DFT results

At the r2SCAN+SOC level, hexagonal Ti$_3$Bi in P6$_3$/mmc, hexagonal shows a D(E) averaged from about 0.2 eV below to about 0.2 eV above E$_F$ of 1.457 states/eV per atom.
According to PBEsol, BaK2S2 in P-3m1 has an elastic modulus C$_{33}$ of 33.60 GPa, an elastic modulus C$_{44}$ of 16.90 GPa, a ν$_{VRH}$ of 0.288, a v$_L$ (polycrystal) of 3.974 km s⁻¹, an aggregate shear-wave velocity V$_S$ of 2.167 km s⁻¹ and a Debye temperature from elastic constants of 227.4 K.
According to EAM (force field), TiMoCoNi in F-43m has a bulk modulus K of 141 GPa.
According to PBEsol, ScSn3Si4 in Pm-3m has a cell volume per atom of 21.8 Å³ per atom.
According to vdW-DF-C09, L12 MnPt$_3$ has a D(E) averaged from about 0.2 eV below to about 0.2 eV above E$_F$ of 0.817 states/eV per atom, an average v$_F$ of 4.058 10⁵ m/s, a spin polarisation near the Fermi level of 27.77 % and a max. atomic spin moment m$_s$ of 3.779 μB. As measured, it has an ordered moment of 3.64 μB (Cu3Au type, for Mn).
According to rigid-ion Morse (force field), Ruddlesden-Popper Ba$_2$SnO$_4$ in I4/mmm, tetragonal (biaxially strained by +3% in the (001) plane) has a ΔE vs. the undeformed cell of 17.61 meV atom⁻¹ and a ⟨σ$_∥$⟩ (tension positive) of 5.362 GPa.
According to PET-OMat-S (machine-learned potential), orthorhombic Mo$_2$PtNi in Pmmm, orthorhombic has a cell volume per atom of 14.4 Å³ per atom.
At the MACE-MPA-0 (machine-learned potential) level, rhombohedral InGaAsSb in R3m, rhombohedral (biaxially strained by +1.2% in the (0001) plane) shows a min. optical phonon freq. at Γ (imag. as negative) of 45.38 1/cm.
According to LDA, tetragonal Ge$_2$SiN$_4$ in I$\bar{4}$2d, tetragonal (+2% (001) biaxial strain, out-of-plane dimension fixed) (remark: doubtful) has a directionally averaged hole effective mass (harmonic mean) of 1.483 m_0.
According to PBEsol, orthorhombic Ti$_2$Mo$_2$CN$_3$ in Imm2, orthorhombic has a distance from nitrogen to the furthest atom in its first coordination sphere of 2.196 angstrom.
According to PBE, β′-AgZn (ε_[110] = +0.75%, uniaxial) (remark: doubtful: the k-mesh, or the interpolation on it, may be too coarse) has a cell volume per atom of 16.1 Å³ per atom. When unstrained AgZn (Pm-3m) is measured, the volume is 15.72 Å³/atom (diffraction).
According to MACE-MPA-0 (machine-learned potential), monoclinic ordered Ta$_{1.5}$Nb$_{0.5}$O$_5$ in Pm, monoclinic (ε_[010] = +0.5%, uniaxial) (remark: doubtful) has a cell volume per atom of 14.3 Å³ per atom.
According to PBEsol+D3(BJ), LiGa in Fd-3m has a cell volume per atom of 14.0 Å³ per atom. Experiment gives LiGa (Fd-3m) a volume of 14.67 Å³/atom (diffraction).
At the r2SCAN level, trigonal SbGaAl$_2$N$_4$ in P3m1, trigonal shows a D(E) averaged from about 0.2 eV below to about 0.2 eV above E$_F$ of 0.355 states/eV per atom.
At the MACE-MPA-0 (machine-learned potential) level, hexagonal FeCoSn$_2$ in P6/mmm, hexagonal shows an elastic modulus C$_{44}$ of 57.86 GPa.
According to HSE06@PBE, orthorhombic ordered GaP$_{0.5}$As$_{0.5}$ in Pmc2$_1$, orthorhombic (ε_[010] = +3.6%, uniaxial) has a calculated band gap of 1.22 eV. Measurements on unstrained GaP0.5As0.5 (alloy, F-43m) find a band gap of 2.0 eV (300 K).